DFT results

AlGaP$_2$ (aluminum gallium phosphide) [Pmn2$_1$, No. 31] by r²SCAN => static relative permittivity 10.1
Ba$_4$SSe$_3$ [Cmmm, No. 65], +2.4% biaxial strain in the (100) plane, other dimensions held by GGA-PBEsol => static relative permittivity 16.0
Au$_2$In$_2$TeSe$_3$ [P1, No. 1] by r²SCAN => static relative permittivity 12.4
BeScAlSe4 [I-4], on the lattice of BeGaAlSe4 by r²SCAN => static relative permittivity 8.7
CsRbK$_2$Zn$_2$O$_4$ [Amm2, No. 38] by GGA-PBEsol => static relative permittivity 9.3
SrGa$_2$O$_4$ (strontium gallium oxide) [P2$_1$, No. 4] by GGA-PBEsol => static relative permittivity 10.2 [observed: SrGa2O4 (phase not stated): static permittivity = 9.2 (ceramic, at microwave frequency, sintered at 1275 C)]
CsI2Tl [R3m] by GGA-PBEsol => static relative permittivity 9.8
Ca$_2$AgInTe$_4$ (calcium silver indium telluride) [I$\bar{4}$2m, No. 121] by GGA-PBEsol (remark: doubtful) => static relative permittivity 9.2
MgCd2S3 [P-3m1] by LDA+U => static relative permittivity 23.2
Be$_2$STe [I$\bar{4}$2d, No. 122], +2.4% biaxial strain in the (001) plane by r²SCAN => static relative permittivity 8.2
MgZn$_2$SSe$_2$ [Cmc2$_1$, No. 36] by GGA-PBEsol => static relative permittivity 8.8
CuInSiS$_4$ [I$\bar{4}$, No. 82], on the lattice of CuInSiSe4 by r²SCAN => static relative permittivity 10.1
ScYO3 [P21/m] by GGA-PBEsol => static relative permittivity 20.4 [observed: ScYO3 (amorphous): static permittivity = 17 (film)]
Mg2ZnHgS4 [P-42m] by GGA-PBEsol => static relative permittivity 9.5
Zn2PBr [I-42d] by r²SCAN => static relative permittivity 12.8
HP-Bi2O3 [P31c] by GGA-PBEsol => static relative permittivity 49.0 [observed: Bi2O3 (P21/c): static permittivity = 18.2 (298 K, at 2 MHz)]
TlAsF4 [C2] by r²SCAN => static relative permittivity 12.3
As2H2K3RbZn2 [Pm] by GGA-PBEsol => static relative permittivity 10.5
SrAl$_4$O$_7$ (strontium aluminum oxide) [C2/c, No. 15], -1% uniaxial strain along [010] by r²SCAN => static relative permittivity 7.1
MgZn$_5$Se$_6$ (magnesium zinc selenide) [Cm, No. 8] by r²SCAN => static relative permittivity 9.0
Sr2BiSbO6 [R-3], at 4 GPa by r²SCAN => static relative permittivity 26.8
SrCu2O2 [I41/amd], -1% uniaxial strain along [001] by GGA-PBEsol => static relative permittivity 15.6
Ba$_3$Ca$_3$Se$_5$S [Cm, No. 8] by GGA-PBEsol => static relative permittivity 13.3
SrGeF6 [Fm-3m] by GGA-PBEsol => static relative permittivity 4.6
SrMgO2 [P3121] by r²SCAN+D3(BJ)-ATM => static relative permittivity 11.1
AgZn$_2$I$_5$ (silver zinc iodide) [P1, No. 1], at 3 GPa by r²SCAN => static relative permittivity 8.6
RbKPtH$_2$ (rubidium potassium platinum hydride) [R3m, No. 160] by GGA-PBEsol => static relative permittivity 6.1
BeZn$_3$S$_4$ (beryllium zinc sulfide) [R3m, No. 160], +0.8% uniaxial strain along [1-100] by r²SCAN => static relative permittivity 8.4
orthorhombic MgSiN$_2$, +1.6% biaxial strain in the (001) plane by GGA-PBEsol => static relative permittivity 9.2 [observed: unstrained MgSiN2 (Pna21): static permittivity = 10 (powder)]
ScCu$_2$GaO$_4$ (scandium copper gallium oxide) [P$\bar{3}$m1, No. 164] by GGA-PBEsol => static relative permittivity 12.0
ZnAlPO [Pca2$_1$, No. 29] by GGA-PBEsol => static relative permittivity 12.8
AgSnGaF$_6$ (silver tin gallium fluoride) [P3, No. 143], +1.5% biaxial strain in the (0001) plane by GGA-PBEsol => static relative permittivity 18.2